spinel MgAl2S4 by DFT-PBEsol (remark: without LO-TO splitting) -> ω_max(Γ) 423 cm^-1
L10 AuCu [P4/mmm], +1.5% biaxial strain in the (001) plane, other dimensions held by EAM (force field) (remark: without LO-TO splitting) -> ω_max(Γ) 184 cm^-1
zinc-blende InP [F-43m], +2% uniaxial strain along [111], other dimensions held by DFT-PBEsol (remark: without LO-TO splitting) -> ω_max(Γ) 290 cm^-1; vs expt.: unstrained InP (zinc blende, F-43m): highest zone-centre phonon = 302 cm⁻¹ (confocal micro-Raman)
RuIr [P4/mmm] by DFT-PBE (remark: without LO-TO splitting) -> ω_max(Γ) 168 cm^-1
NiAg2Al [F-43m] by PET-OMat-S (machine-learned potential) (remark: without LO-TO splitting) -> ω_max(Γ) 219 cm^-1
CaSe [Fm-3m], lattice parameters set to PbSe values by PET-OMat-S (machine-learned potential) (remark: without LO-TO splitting) -> ω_max(Γ) 121 cm^-1; vs expt.: unstrained CaSe (Fm-3m): highest zone-centre phonon = 168 cm⁻¹ (single crystal, infrared reflection)
CoTiAl3 [P3m1] by EAM (force field) (remark: without LO-TO splitting) -> ω_max(Γ) 301 cm^-1
TiWMoNi [F-43m] by EAM (force field) (remark: without LO-TO splitting) -> ω_max(Γ) 272 cm^-1
InAlPAs [P3m1], +2.4% isotropic strain within the (0001) plane by DFT-PBEsol (remark: without LO-TO splitting) -> ω_max(Γ) 400 cm^-1
B2 CoAl by DFT-PBEsol (remark: without LO-TO splitting) -> ω_max(Γ) 340 cm^-1
CaCd2Sb2 [P-3m1] by DFT-PBEsol (remark: without LO-TO splitting) -> ω_max(Γ) 165 cm^-1
CoAgAl3 [P3m1] by DFT-PBEsol (remark: without LO-TO splitting) -> ω_max(Γ) 373 cm^-1
hcp Mg by DFT-PBEsol (remark: without LO-TO splitting) -> ω_max(Γ) 252 cm^-1; vs expt.: highest zone-centre phonon = 7.23 THz (hcp, 290 K, Γ3+ mode, from force-constant fit to measured phonon data)
YTaS4 [P2/c] by PET-OMAD-S (machine-learned potential) (remark: without LO-TO splitting) -> ω_max(Γ) 428 cm^-1
TaNbWC3 [I4mm] by PET-OMAD-S (machine-learned potential) (remark: without LO-TO splitting) -> ω_max(Γ) 664 cm^-1
3R-CuAlO2 by rigid-ion Morse (force field) (remark: without LO-TO splitting) -> ω_max(Γ) 944 cm^-1; vs expt.: highest zone-centre phonon = 767.2 cm⁻¹ (rhombohedral delafossite, Raman spectroscopy)